Calculated properties

When AlSb (at 3 gigapascals) is calculated with DFT (PBEsol), the volume is 27.9 Å³ per atom. Experimentally, AlSb (F-43m) at ambient pressure has a volume of 28.86 Å³/atom (diffraction).
When BiS2 (space group C2/c) is calculated with DFT (r2SCAN), the volume is 25.3 Å³ per atom.
We ran DFT (PBEsol) on ordered Mg0.25Cd0.75S0.75Se0.25 (space group P3m1) (biaxially strained by -1.2% in the (0001) plane) and found that its volume is 24.7 Å³ per atom.
When ordered HgS0.25Se0.25Te0.5 (space group I-42m) is calculated with AM05, the volume is 31.2 Å³ per atom.
When ordered PdSeI0.5Br1.5 (space group Pm) is calculated with r2SCAN+rVV10, the volume is 25.3 Å³ per atom.
We ran DFT (r2SCAN) on Al4N3P (space group Cm) and found that its volume is 12.5 Å³ per atom.
When ordered HfS0.5Se0.5Te (space group Imm2) is calculated with MACE-MPA-0 (machine-learned potential), the volume is 29.0 Å³ per atom.
We ran DFT (PBEsol) on ordered Cd0.75Zn0.25S0.25Te0.75 (space group P3m1) and found that its volume is 30.1 Å³ per atom.
We ran HISS on Sc3Ir2Zn (space group P4/mmm) and found that its volume is 17.1 Å³ per atom.
We ran PET-MAD-S 1.6 (machine-learned potential) on Cd4Zn3S5Te2 (space group R3m) (at 3 gigapascals) and found that its volume is 24.0 Å³ per atom.
We ran DFT (r2SCAN) on Rb2RuBr6 (space group Fm-3m) and found that its volume is 31.9 Å³ per atom.
When SnSTe (space group I212121) (-2% uniaxial strain along [100]) is calculated with SevenNet-l3i5+D3(BJ) (machine-learned potential) (remark: doubtful: it relaxed to a cell whose proportions differ from the given one's by over 8%), the volume is 32.7 Å³ per atom.
When ordered Cd0.4Mg0.6S0.4Te0.6 (space group R3m) is calculated with DFT (r2SCAN), the volume is 30.0 Å³ per atom.
When cubic AlF3 is calculated with SevenNet-l3i5 (machine-learned potential), the volume is 12.0 Å³ per atom. Measurements on AlF3 (R-3c) find a volume of 10.92 Å³/atom (diffraction).
When Br4I3Cl (space group Imm2) is calculated with rVV10, the volume is 34.7 Å³ per atom.
When PdPtNi2GeSi (space group P4mm) (-0.8% uniaxial strain along [110]) is calculated with DFT (r2SCAN), the volume is 13.0 Å³ per atom.